First-principles data

Formula	Space group	Case	Theory	Result	experiment
ordered Ta1.5Nb0.5Mo	P4/mmm, no. 123	-	r²SCAN	lattice constant a 3.229 Å; lattice constant c 9.839 Å; density 13.39 g/cm³; mean distance to the nearest neighbour 2.788 Å	-
TiHfSi	Fmmm, no. 69	-	r²SCAN	lattice constant a 5.057 Å; lattice constant b 8.854 Å; lattice constant c 9.124 Å; density 8.274 g/cm³; mean distance to the nearest neighbour 2.653 Å	-
YRu	Pm-3m	-	r²SCAN	lattice constant a 3.392 Å; density 8.080 g/cm³; mean distance to the nearest neighbour 2.938 Å	-
AgBiF4	P4/mmm	-	r²SCAN	lattice constant a 3.957 Å; lattice constant c 5.816 Å; density 7.162 g/cm³; mean distance to the nearest neighbour 2.404 Å	-
wurtzite BeS	P63mc	-	r²SCAN	lattice constant a 3.437 Å; lattice constant c 5.666 Å; density 2.353 g/cm³; mean distance to the nearest neighbour 2.109 Å; shortest distance from Be to its first shell of neighbours 2.109 Å; longest distance from Be to its first shell of neighbours 2.119 Å	BeS (cubic, F-43m): density 2.36 g/cm³ (298 K)
2H-WS2	-	(0001) in-plane biaxial strain of +1%	r2SCAN+D3(BJ)	lattice constant a 3.200 Å; lattice constant c 12.35 Å; density 7.516 g/cm³; mean distance to the nearest neighbour 2.412 Å; shortest distance from W to its first shell of neighbours 2.412 Å; longest distance from W to its first shell of neighbours 2.412 Å	unstrained WS2 (C7, P63/mmc): density 7.5 g/cm³; unstrained WS2 (tungstenite, P63/mmc): a = 3.154, c = 12.362 Å
AlCuCoTi	Pmm2, no. 25	-	PBEsol	lattice constant a 2.643 Å; lattice constant b 3.848 Å; lattice constant c 5.029 Å; density 6.407 g/cm³; mean distance to the nearest neighbour 2.403 Å	-
NbMo5	P2/m	-	r²SCAN	lattice constant a 4.490 Å; lattice constant b 4.487 Å; lattice constant c 5.257 Å; density 9.918 g/cm³; mean distance to the nearest neighbour 2.737 Å; mean distance from Nb to its 8 nearest neighbours 2.758 Å	-
anti-NiAs-type NbN	-	-	r²SCAN	lattice constant a 2.969 Å; lattice constant c 5.581 Å; density 8.332 g/cm³; mean distance to the nearest neighbour 2.210 Å; shortest distance from N to its first shell of neighbours 2.210 Å; longest distance from N to its first shell of neighbours 2.210 Å	a = 2.968, c = 5.535 Å (δ', anti-NiAs type, nominal formula, NbNx); NbN (phase not stated): density 8.4 g/cm³ (298 K)
CdKCl2Br	P4/mmm, no. 123	-	HSE06	lattice constant a 5.206 Å; lattice constant c 5.540 Å; density 3.344 g/cm³; mean distance to the nearest neighbour 2.852 Å	-
Gd2BiO2	I4/mmm	+1% biaxial strain in the (001) plane	PBEsol	lattice constant a 3.910 Å; lattice constant c 13.39 Å; density 9.011 g/cm³; mean distance to the nearest neighbour 2.511 Å; shortest distance from Gd to its first shell of neighbours 2.250 Å; longest distance from Gd to its first shell of neighbours 2.250 Å	unstrained Gd2BiO2 (I4/mmm): a = 3.918 Å (powder)
B20 NiSi	P213	+2.4% uniaxial strain along [111]	r²SCAN	lattice constant a 4.478 Å; density 6.423 g/cm³; mean distance to the nearest neighbour 2.341 Å; shortest distance from Si to its first shell of neighbours 2.330 Å; longest distance from Si to its first shell of neighbours 2.443 Å; mean transverse strain -0.775 %	unstrained NiSi (B31 (MnP type), Pnma): density 5.86 g/cm³
chalcopyrite MgSiP2	I-42d	at 1.5 GPa	r²SCAN	lattice constant a 5.690 Å; lattice constant c 10.08 Å; density 2.327 g/cm³; mean distance to the nearest neighbour 2.310 Å; shortest distance from Mg to its first shell of neighbours 2.525 Å; longest distance from Mg to its first shell of neighbours 2.525 Å	MgSiP2 (I-42d) at ambient pressure: a = 5.72, c = 10.11 Å; MgSiP2 (chalcopyrite, I-42d) at ambient pressure: density 2.29 g/cm³ (from lattice constants)
Cd3S2Se	Cmc21	-	r²SCAN	lattice constant a 12.67 Å; lattice constant b 7.309 Å; lattice constant c 6.867 Å; density 5.017 g/cm³; mean distance to the nearest neighbour 2.564 Å; mean distance from Se to its 4 nearest neighbours 2.653 Å	-
AlZnBS4	I-4, no. 82	-	r²SCAN	lattice constant a 5.350 Å; lattice constant c 9.162 Å; density 2.931 g/cm³; mean distance to the nearest neighbour 2.039 Å	-
Au3Ta	P4/mmm, no. 123	-	r²SCAN	lattice constant a 2.933 Å; lattice constant c 8.113 Å; density 18.37 g/cm³; mean distance to the nearest neighbour 2.876 Å; shortest distance from Au to another atom 2.857 Å	-
ordered ZnGeP1.5Sb0.5	C2, no. 5	-3.6% [010] uniaxial strain	HSE06	lattice constant a 12.51 Å; lattice constant b 5.417 Å; lattice constant c 5.725 Å; density 4.691 g/cm³; mean distance to the nearest neighbour 2.379 Å; shortest distance from Sb to its first shell of neighbours 2.582 Å	-
ZrSr6O8	Fm-3m, no. 225	-	r²SCAN	lattice constant a 10.14 Å; density 4.738 g/cm³; mean distance to the nearest neighbour 2.352 Å	-
WPbBaO6	P312, no. 149	-	r²SCAN	lattice constant a 5.539 Å; lattice constant c 5.587 Å; density 6.984 g/cm³; mean distance to the nearest neighbour 2.046 Å; shortest distance from O to its first shell of neighbours 1.930 Å; longest distance from O to its first shell of neighbours 2.168 Å	-
ordered Ba0.5Sr0.5Bi5	C2/m, no. 12	-	PBEsol	lattice constant a 8.664 Å; lattice constant b 11.10 Å; lattice constant c 8.601 Å; density 9.782 g/cm³; mean distance to the nearest neighbour 3.223 Å; β of the conventional cell 108.1 °	-
ScSbO4	Cmmm, no. 65	(010) in-plane biaxial strain of -2%	r²SCAN	lattice constant a 6.479 Å; lattice constant b 6.940 Å; lattice constant c 3.075 Å; density 5.541 g/cm³; mean distance to the nearest neighbour 1.968 Å; shortest distance from O to its first shell of neighbours 1.916 Å	-
SiTe	Cmc21, no. 36	(010) in-plane biaxial strain of -3%	r2SCAN+D3(BJ)	lattice constant a 3.717 Å; lattice constant b 15.11 Å; lattice constant c 3.937 Å; density 4.677 g/cm³; mean distance to the nearest neighbour 2.423 Å; shortest distance from Si to its first shell of neighbours 2.337 Å	-
PtB	P-3m1, no. 164	-	r²SCAN	lattice constant a 3.092 Å; lattice constant c 5.623 Å; density 14.69 g/cm³; mean distance to the nearest neighbour 2.082 Å	PtB (hexagonal, P63/mmc): density 17.25 g/cm³ (theoretical density from lattice)
ScInAl2N4	P-4m2	-	r²SCAN	lattice constant a 3.281 Å; lattice constant c 9.360 Å; density 4.446 g/cm³; mean distance to the nearest neighbour 1.971 Å; shortest distance from N to its first shell of neighbours 1.918 Å; longest distance from N to its first shell of neighbours 2.142 Å	-